DFT results

The (11-20) surface of Ga2S3 [R-3c] (6.2 Å film) was studied in HSE06@PBE, where its calculated E$_{g}$ equals 2.14 eV. As measured, bulk Ga2S3 (monoclinic, Cc) has a band gap of 3.05 eV (single crystal, 300 K, thermoreflectance).

Within SCAN, As1 Ga1 In2 Sb2 [Imm2, #44] is found to have a calculated E$_{g}$ of 0.00 eV.